DFT results

Calculations on the (10-10) surface of TaWCN (P3m1) with r²SCAN yield a surface energy of 3.40 J/m2.
With r²SCAN, we obtain for MgSi$_{2}$O$_{5}$ (#67) a magnetic moment of 0.00 μB/atom.
Calculations on Mg$_{4}$N$_{2}$Te (#227) with r2SCAN+rVV10 yield a volume of 16.9 Å³/atom.
Calculations on Na$_{4}$RuIr$_{3}$Si$_{4}$ (#111) with r2SCANh yield a formation energy of -0.54 eV/atom.
With r2SCAN+rVV10, we obtain for Hg$_{2}$GeTe$_{2}$Se$_{2}$ (100) (#5) a surface energy of 0.39 J/m2.
In the lab, KNbO3 (Amm2) shows a bulk modulus of 142 GPa (high-pressure X-ray diffraction). Calculations on cubic perovskite potassium niobium oxide with r²SCAN yield a bulk modulus of 196 GPa.
Calculations on Zr$_{3}$Ti$_{3}$Pd$_{16}$Al$_{7}$ (#123) with r²SCAN yield a volume of 15.7 Å³/atom.
Calculations on $\mathrm{V_{O}}^{×}$ in MgSn(BO$_{3}$)$_{2}$ (#148) (μ_O at the O-rich limit) with r²SCAN yield a formation energy of 5.67 eV.
When LaZn3As3 (Pnma) is measured, the volume is 21.41 Å³/atom (296 K, diffraction). With r²SCAN, we obtain for LaZn$_{3}$As$_{3}$ (#12) a volume of 22.3 Å³/atom.
With r²SCAN, we obtain for Na$_{5}$In$_{2}$Ga$_{3}$O$_{10}$ (#12) a volume of 11.1 Å³/atom.
Calculations on Sc2RuSn (Fm-3m) with r²SCAN yield a largest atomic moment of 0.65 μB, a magnetisation of 0.00 T, a size of the spin polarisation at Fermi level of 0.00 % and a lead of parallel spins over the best other order of -9 meV per magnetic atom.
Calculations on LaY$_{2}$IrN (010) (#63) with r²SCAN yield a surface energy of 1.06 J/m2.
Calculations on YGe (Cmcm) with r²SCAN yield a density of 5.46 g/cm³, an energy above competing phases of 61 meV/atom, a cohesive energy of 4.92 eV/atom and a states at Fermi level of 0.34 per eV per atom.
With r²SCAN, we obtain for manganese monosilicide (011) (#62) a surface energy of 1.59 J/m2.
Calculations on Sc$_{7}$Pd$_{39}$BeSn$_{8}$Si (#44) with r²SCAN yield a formation energy of -0.67 eV/atom.
With r²SCAN, we obtain for ScBS$_{3}$ (#62) a volume of 19.1 Å³/atom.
With r²SCAN, we obtain for ThAl$_{4}$C$_{4}$ (#164) a shear modulus of 113 GPa and a Young's modulus of 272 GPa.
With r²SCAN, we obtain for Ca$_{2}$PbZrO$_{6}$ (0001) (#146) a surface energy of 0.99 J/m2.
With r²SCAN, we obtain for Be$_{2}$GeSiN$_{4}$ (210) (#7) a surface energy of 2.28 J/m2.
Calculations on Na$_{3}$Pr$_{2}$YO$_{6}$ (#70) with r2SCAN+rVV10 yield a formation energy of -2.95 eV/atom.
Experimentally, Mg2SiO4 (Pnma) has an optical gap of 8.4 eV (optical absorption and reflectivity). With DD-r2SCANH, we obtain for wadsleyite (Mg2SiO4) (Imma) a theoretical band gap of 8.79 eV.
Calculations on K2Li2Zn3S5 (I-4) with r²SCAN yield a formation energy of -1.23 eV/atom.
Calculations on Sr$_{2}$BiScO$_{6}$ (#14) with a fit to the RPA's screening (on r2SCAN's bands) yield an inverse range of the screening of 1.39 Å⁻¹.
Calculations on VS3 (P21/m) with r2SCAN+rVV10 yield a bulk modulus of 43 GPa.
Calculations on MgSeO$_{3}$·2H$_{2}$O (#14) with r²SCAN yield a density of 2.92 g/cm³, an energy above competing phases of -5 meV/atom and a cohesive energy of 3.92 eV/atom.
With RPBE, we obtain for tau-Co$_{21}$Al$_{2}$B$_{6}$ (remark: on (111)) a double layer's capacitance in RPBE of 17.7 μF/cm² and a potential of zero charge in RPBE of 0.09 V.
With r²SCAN, we obtain for CsTlZnB$_{2}$O$_{5}$ (#14) a formation energy of -2.06 eV/atom.
With r²SCAN, we obtain for Y$_{6}$Ni$_{3}$Rh$_{3}$Bi$_{4}$Sb$_{2}$ (#25) a density of 8.41 g/cm³, an energy above competing phases of 23 meV/atom, a cohesive energy of 4.71 eV/atom and a states at Fermi level of 0.73 per eV per atom.
Calculations on Be2W3P4N12 (Cmcm) with r2SCAN+rVV10 yield a magnetic moment of 0.00 μB/atom.
Calculations on Ti$_{2}$Ge$_{2}$N (#186) with r²SCAN yield a density of 6.11 g/cm³, a cohesive energy of 5.20 eV/atom and a states at Fermi level of 0.527 per eV per atom.
With r²SCAN, we obtain for Hf$_{2}$TaSi$_{2}$ (221) (#127) a work function of 4.06 eV.
As measured, Nb2O5 (phase not stated) has an ionisation energy of 7.79 eV and an electron affinity of 4.25 eV (from conduction band minimum versus vacuum). With HSE06, as a correction to r2SCAN+rVV10, we obtain for the (001) surface of R-Nb2O5 (C2/m) an ionisation energy by HSE06 of 9.37 eV and an electron affinity by HSE06 of 5.76 eV.